DFT results

Within r2SCAN+SOC, CdZn4Se2Te3 (R3m) is found to have a calculated smallest direct gap of 0.802 eV.
Within r2SCAN+D3(BJ), K2PBr5 (I4mm) is found to have a volume of 32.6 Å³/atom.
Within PET-OMat-S (machine-learned potential), intermetallic Ba2Bi3 (Immm) is found to have a formation energy of -0.75 eV/atom.
intermetallic La2YTi (Pmmm) was studied in DFT (PBEsol), where its bulk modulus equals 40 GPa.
Sr3La2O5Te (P4/mmm) was studied in GW (G0W0 from HSE06), where its calculated smallest direct gap equals 2.534 eV and its median energy of the optical transitions equals 7.626 eV.
Within RPA@r2SCAN, zinc-blende SiGe is found to have a formation energy of 0.00 eV/atom.
MgZrN2 (magnesium zirconium nitride) (R-3m) (+2% equibiaxial strain in (0001)) was studied in DFT-LDA, where its volume equals 11.3 Å³/atom.
Within HSE06 hybrid DFT, Mg4PtCuGe2 (P-6m2) is found to have a density of states within about 0.2 eV of the Fermi level of 0.258 states/eV per atom.
ZrNbN2 (zirconium niobium nitride) (P4/mmm) (strained +2.25% in shear between [110] and [001]) was studied in revTPSS, where its calculated band gap equals 0.00 eV.
Within PET-OMat-S (machine-learned potential), Ba2TiS2Te2 (I4/mmm) is found to have a lowest optical phonon at the zone centre (negative if imaginary) of -104.7 cm⁻¹.
Within PBEsol+DMFT, B20 NiSi is found to have a largest lasting moment of a d shell in the paramagnet of 0.033 μB, a largest instantaneous moment of a d shell of 0.963 μB and a mass enhancement of the quasiparticles of 1.116.
Within optB88-vdW, TiZrPbSe6 (titanium zirconium lead selenide) (R3) (remark: doubtful: it includes the strain energy of another functional's geometry) is found to have a formation energy of -0.89 eV/atom.
intermetallic AuAg4In3 (P-6m2) was studied in HSE06 hybrid DFT, where its calculated band gap equals 0.00 eV.
zinc-blende MnTe was studied in r2SCAN meta-GGA, where its lattice constant a equals 6.380 Å, its density equals 4.668 g/cm³ and its mean distance to the nearest neighbour equals 2.763 Å. In the lab, MnTe (F-43m) shows a = 6.338 Å (α, zinc blende, 298 K). In the lab, MnTe (hexagonal, P63/mmc) shows a density of 6 g/cm³ (298 K).
Within r2SCAN meta-GGA, intermetallic VMo (P4/nmm) is found to have a density of 8.494 g/cm³, a mean distance to the nearest neighbour of 2.638 Å, a lattice constant a of 3.064 Å, a lattice constant c of 6.118 Å and a mean distance from the Mo site to its 14 nearest neighbours of 2.836 Å.
Within AK13, NaLi2AgI4 (sodium lithium silver iodide) (I-42m) (-1.5% strain applied along the [110] axis) is found to have a calculated band gap of 5.02 eV.
Within PET-MAD-S 1.6+D3(BJ) (machine-learned potential), FrAlO2 (francium aluminum oxide) (Fd-3m) (remark: without LO-TO splitting) is found to have a highest zone-center phonon of 859 cm-1.
Within DFT (PBEsol), BaSrMg3O5 (barium strontium magnesium oxide) (Imm2) is found to have an electron effective mass of 0.42 m_e.
Within HISS, P4Se4Br3Cl (Cm) is found to have a calculated smallest direct gap of 1.629 eV.
MgCdZnO3 (magnesium cadmium zinc oxide) (P-3m1) (-3% strain applied along the [0001] axis) was studied in HSE06 hybrid DFT, where its calculated band gap equals 2.76 eV.
zircon-type LaVO4 was studied in DFT (PBEsol), where its volume equals 15.0 Å³/atom. When LaVO4 (P21/c) is measured, the volume is 13.90 Å³/atom (293 K, diffraction).
Sr3CaHg2Ge2 (strontium calcium mercury germanide) (P-4m2) was studied in HSE06 hybrid DFT, where its calculated band gap equals 0.24 eV.
NaDyS2 (sodium dysprosium sulfide) (R-3m) was studied in r2SCAN meta-GGA, where its lowest optical phonon at the zone centre (negative if imaginary) equals 121.6 cm⁻¹.
Within r2SCAN meta-GGA, ZnCN2 (R-3m) is found to have a lattice constant a of 3.240 Å, a lattice constant c of 14.03 Å, a density of 4.118 g/cm³, a mean distance to the nearest neighbour of 1.465 Å and a mean distance from Zn to its 6 nearest neighbours of 2.175 Å.
Within HSE06 hybrid DFT, zinc-blende CoN (3 GPa) is found to have a volume of 9.1 Å³/atom.
Within r2SCAN meta-GGA, CsRbH2Se2 (Pm) is found to have an electron effective mass of 0.37 m_e.
IrC (iridium carbide) (P63/mmc) (in the unit cell of IrB) was studied in rSCAN (remark: doubtful), where its mean Fermi velocity equals 3.357 10⁵ m/s.
Within BEEF-vdW, CdZn2HgSeTe3 (Cm) (+2% equibiaxial strain in (001)) is found to have a calculated band gap of 0.19 eV.
Within HLE16, SrTiO3 (P21/m) (+1.5% uniaxial strain along [001]) is found to have a calculated band gap of 3.75 eV. Experiment gives unstrained SrTiO3 (perovskite) a band gap of 3.2 eV (approximate value).
HfCuGe (P63/mmc) was studied in HSE06 hybrid DFT, where its volume equals 16.0 Å³/atom.
Within DFT (PBEsol), Hf3Zr3C (P1) is found to have a bulk modulus of 116 GPa.
Ba2SnS3 (C2/c) was studied in PET-OMAD-S (machine-learned potential), where its formation energy equals -1.55 eV/atom.